{"compound": "WZr", "space_group": "Cmmm", "method": "PBE", "K_0 [GPa]": 170}
{"compound": "Cu2S", "space_group": "Pn-3m", "method": "revPBE", "K_0 [GPa]": 56}
{"compound": "antifluorite magnesium methanide", "measured": "bulk modulus 87 GPa (cubic)", "method": "r²SCAN", "K_0 [GPa]": 100}
{"compound": "Ge3Mo", "space_group": "Pm-3n", "method": "PET-OMat-S (machine-learned potential)", "K_0 [GPa]": 119}
{"compound": "1T-hafnium(IV) selenide", "method": "PBE+D3(BJ)", "K_0 [GPa]": 37}
{"compound": "GeMnPt", "space_group": "P4_2/mmc", "method": "MACE-MPA-0 (machine-learned potential)", "K_0 [GPa]": 121}
{"compound": "ordered Cd0.5Zn0.5Ga2O4", "space_group": "F-43m", "method": "SevenNet-0 (machine-learned potential)", "K_0 [GPa]": 164}
{"compound": "rutile germanium(IV) oxide", "space_group": "P4_2/mnm", "measured": "bulk modulus 265 GPa (rutile type, K' fixed at 4, high-pressure X-ray diffraction)", "method": "AM05", "K_0 [GPa]": 209}
{"compound": "Na4LiH5", "space_group": "I4/mmm", "method": "PET-MAD-S 1.6 (machine-learned potential)", "K_0 [GPa]": 22}
{"compound": "Ca3Al", "space_group": "Fm-3m", "method": "PBEsol", "K_0 [GPa]": 28}
{"compound": "wurtzite cadmium(II) selenide", "space_group": "P6_3mc", "measured": "bulk modulus 53 GPa", "method": "PBE", "K_0 [GPa]": 45}
{"compound": "S4Ta", "space_group": "P4/mcc", "method": "r²SCAN", "K_0 [GPa]": 79}
{"compound": "ordered MnSe0.5Te0.5", "space_group": "P4/mmm", "method": "MACE-MPA-0 (machine-learned potential)", "remark": "not the ground state", "K_0 [GPa]": 48}
{"compound": "MgI2", "space_group": "R-3m", "method": "r²SCAN+D4", "K_0 [GPa]": 16}
{"compound": "ordered Cd0.5Zn0.5Te", "space_group": "P3m1", "method": "r²SCAN", "K_0 [GPa]": 44}
{"compound": "rock salt titanium(III) nitride", "measured": "bulk modulus 282 GPa (powder, radial X-ray diffraction in a diamond-anvil cell at 54.7 degrees)", "method": "PBEsol", "K_0 [GPa]": 299}
{"compound": "SnSi11", "space_group": "R3", "method": "PET-OMat-S (machine-learned potential)", "K_0 [GPa]": 80}
{"compound": "CaCuS2", "space_group": "P4/mmm", "method": "PBEsol", "K_0 [GPa]": 70}
{"compound": "zinc-blende GaAs", "space_group": "F-43m", "measured": "bulk modulus 74.8 GPa (single crystal, 300 K, from single-crystal elastic constants)", "method": "GFN1-xTB (tight binding)", "K_0 [GPa]": 56}
{"compound": "LaRu2Zn", "space_group": "P6_3/mmc", "method": "MACE-MPA-0 (machine-learned potential)", "K_0 [GPa]": 121}
{"compound": "AlN4Ti3", "space_group": "R-3m", "method": "MACE-MPA-0 (machine-learned potential)", "K_0 [GPa]": 237}
{"compound": "wurtzite InN", "space_group": "P63mc", "measured": "bulk modulus 125.5 GPa (wurtzite, fitted with unusually high pressure derivative 12.7, angle-dispersive X-ray diffraction)", "method": "LDA", "K_0 [GPa]": 144}
{"compound": "cubic antiperovskite Ca3NP", "method": "LDA", "K_0 [GPa]": 74}
{"compound": "ordered CuIn0.5Al0.5O2", "space_group": "P-3m1", "method": "SevenNet-0 (machine-learned potential)", "K_0 [GPa]": 139}